## SnSiO$_4$ [P2$_1$]
r2SCAN+rVV10 results
V/N: 11.6 Å³/atom

## Sc$_3$Rh$_3$SiP$_2$ [P-62m]
DFT-r2SCAN results
V/N: 15.2 Å³/atom

## Cs$_4$Sb$_2$I$_3$Cl$_9$ [P4mm]
HSEsol results
V/N: 34.8 Å³/atom

## SrAcFeTaO$_6$ [Pc]
r2SCAN+U results
V/N: 13.3 Å³/atom

## BiAuO(SO$_4$) [C2/m]
r2SCAN+rVV10 results
V/N: 15.8 Å³/atom

## La$_2$TiAu$_4$O$_2$ [Cmce]
DFT-r2SCAN results
V/N: 20.1 Å³/atom

## Mn$_2$VS$_3$ [R-3m]
r2SCAN+rVV10 results
V/N: 16.6 Å³/atom

## CdTlAs [Pnma]
DFT-r2SCAN results
V/N: 25.7 Å³/atom

## Sn$_4$Si [P-3]
DFT-r2SCAN results
V/N: 31.9 Å³/atom

## Cu2HgRuSe4 [P21]
r2SCAN+rVV10 results
V/N: 19.5 Å³/atom

## AlPO$_4$ [Fmmm]
DFT-r2SCAN results
V/N: 18.3 Å³/atom
observed: AlPO4 (P3221): volume = 12.88 Å³/atom (298 K, diffraction)

## Li2MnSn3O8 [R-3m]
r2SCAN+U results
V/N: 12.4 Å³/atom

## Ba$_2$TaO$_5$ [P1]
DFT-r2SCAN results
V/N: 15.9 Å³/atom

## NbTeF$_2$ [P4/mmm]
r2SCAN+rVV10 results
V/N: 17.8 Å³/atom

## ZnBeSiO4 [R3]
DFT-HSE06 results
V/N: 10.5 Å³/atom

## HfNbFe$_3$Al [R3m]
DFT-PBEsol results
V/N: 13.7 Å³/atom

## (NH$_4$)$_2$K$_3$Al$_4$TaF$_{22}$ [P1]
DFT-HSE06 results
V/N: 12.1 Å³/atom

## Ag2TaNbTe5 [P-1]
r2SCAN+rVV10 results
V/N: 25.8 Å³/atom

## BaHgGe2O6 [P-1]
DFT-r2SCAN results
V/N: 16.1 Å³/atom

## CoFe3In3SnO12 [Cmc21]
r2SCAN+U results
V/N: 11.8 Å³/atom

## AuCrGeTe$_5$ [Pm]
r2SCAN+rVV10 results
V/N: 27.7 Å³/atom

## Mg$_2$Ga$_2$PN$_5$ [Cc]
r2SCAN+rVV10 results
V/N: 11.0 Å³/atom

## MoCo$_2$Pt [I-4m2]
DFT-r2SCAN results
V/N: 13.1 Å³/atom

## MgAlSb [P3m1]
r2SCAN+rVV10 results
V/N: 24.5 Å³/atom

## Sc$_2$NiCu [P4/mmm]
DFT-r2SCAN results
V/N: 16.3 Å³/atom

## BaGdO [P2$_1$/m]
DFT-r2SCAN results
V/N: 35.0 Å³/atom

## WO$_3$(N$_2$O$_4$) [Imm2]
r2SCAN+rVV10 results
V/N: 14.0 Å³/atom

## Ni$_2$Pd$_3$ [P4/mmm]
DFT-r2SCAN results
V/N: 13.3 Å³/atom

## MgFeAlTe$_4$ [P3m1]
DFT-r2SCAN results
V/N: 31.3 Å³/atom

## D019 Co$_3$Pt
DFT-r2SCAN results
V/N: 12.0 Å³/atom

## MgTi$_3$Se$_6$ [P2$_1$/m]
r2SCAN+rVV10 results
V/N: 21.3 Å³/atom

## Ru$_3$Si [P2$_1$/m]
DFT-r2SCAN results
V/N: 13.0 Å³/atom